| Formula | Space group | System | experiment | Method | Remark | Result |
|---|---|---|---|---|---|---|
| GeBi<sub>2</sub>S<sub>2</sub>Te<sub>2</sub> | - | 2D sheet, uniaxial strain ε<sub>yy</sub> = +0.8%, y in-plane and ⊥ shortest lattice vector | - | r2SCAN | - | calculated direct band gap 1.229 eV |
| InBNP | P3m1 | -2.4% (0001) biaxial strain | - | PET-MAD-S 1.6+D3(BJ) (machine-learned potential) | - | lowest zone-center optical phonon frequency (negative if imaginary) 133.1 1/cm |
| InGaN2 | P3m1 | P3m1 order with 38% unlike pairs | - | GFN1-xTB (tight binding) | - | cell volume per atom 15.0 Å^3/atom |
| Ba3SrO4 | Pm-3m | - | - | MACE-MPA-0 (machine-learned potential) | - | cell volume per atom 20.9 Å^3/atom |
| lanthanum scandium indium nitride La<sub>2</sub>Sc<sub>2</sub>InN<sub>5</sub> | C2/m | - | - | r2SCAN | doubtful: it includes the strain energy of another functional's geometry | formation energy -1.37 eV per atom |
| In<sub>3</sub>As<sub>2</sub>Sb | Imm2 | - | - | r2SCAN | - | formation energy -0.33 eV per atom |
| Co3Sn2S2 | R-3m | spins ferromagnetic | - | PBE | doubtful: it includes the strain energy of another functional's geometry | formation energy -0.25 eV per atom |
| Ba6CN2Te | P-6m2 | - | - | MACE-MPA-0 (machine-learned potential) | without LO-TO splitting | maximum zone-center phonon frequency (no LO-TO splitting) 352 1/cm |
| Tl6VNbO8 | Amm2 | +1.6% biaxial strain in the (001) plane | - | PBE | - | a 11.30 Å; lattice parameter b 8.579 Å; c lattice constant 7.297 Å; mass per unit volume 7.031 g/cm³; mean NN distance 2.096 Å; min. Tl–1NN distance 2.481 Å |
| SnZrS<sub>2</sub>Se<sub>2</sub> | Cm | under biaxial strain of +2.4% in the (100) plane, other dimensions fixed | - | LDA | - | energy relative to the unstrained structure 11.07 meV atom⁻¹; mean in-plane stress (negative in compression) 2.992 GPa |
| ordered SrZr<sub>0.5</sub>Hf<sub>0.5</sub>O<sub>3</sub> | P4/mmm | - | - | MACE-MPA-0 (machine-learned potential) | - | cell volume per atom 14.5 Å^3/atom |
| hexagonal Ge<sub>2</sub>Sb<sub>2</sub>Te<sub>5</sub> | P-3m1 | under uniaxial strain of +1% in the [1-100] direction, other dimensions fixed | unstrained Ge2Sb2Te5 (hexagonal, P-3m1): optical gap = 0.5 eV | LDA | - | calculated direct band gap 0.257 eV |
| Sr4HgCdGe2 | R-3m | -3% biaxial strain in the (11-20) plane, other dimensions held | - | SevenNet-l3i5 (machine-learned potential) | - | energy relative to the unstrained structure 13.98 meV atom⁻¹; mean in-plane stress (negative in compression) -2.684 GPa |
| gallium nitride GaN | - | -1% (0001) biaxial strain | unstrained GaN (P63mc): volume = 11.52 Å³/atom (diffraction) | PET-MAD-S 1.6 (machine-learned potential) | - | cell volume per atom 11.2 Å^3/atom |
| strontium ruthenium oxide SrRuO<sub>3</sub> | I4/mcm | -2.4% uniaxial strain parallel to [100] | unstrained SrRuO3 (perovskite, Pnma): ordered moment = 1.4 μB (for Ru, neutron diffraction) | r2SCAN | - | D(E) averaged from about 0.2 eV below to about 0.2 eV above E<sub>F</sub> 0.249 states/eV per atom; electron spin polarization in an energy window around E<sub>F</sub> -85.78 %; largest on-site spin moment 1.431 μ_B; energy relative to the unstrained structure 4.692 meV atom⁻¹; uniaxial normal stress (compression negative) -5.143 GPa |
| ordered Mg<sub>0.5</sub>Cd<sub>0.25</sub>Zn<sub>0.25</sub>O | C2/m | - | - | PBEsol | - | G<sub>H</sub> 78.84 GPa; isotropic Young's modulus in the Voigt–Reuss–Hill (VRH) scheme 202.9 GPa; highest Γ-point phonon frequency of the simulation cell 592.0 1/cm; energy per atom referenced to the P4/mmm atomic arrangement -32.61 meV atom⁻¹ |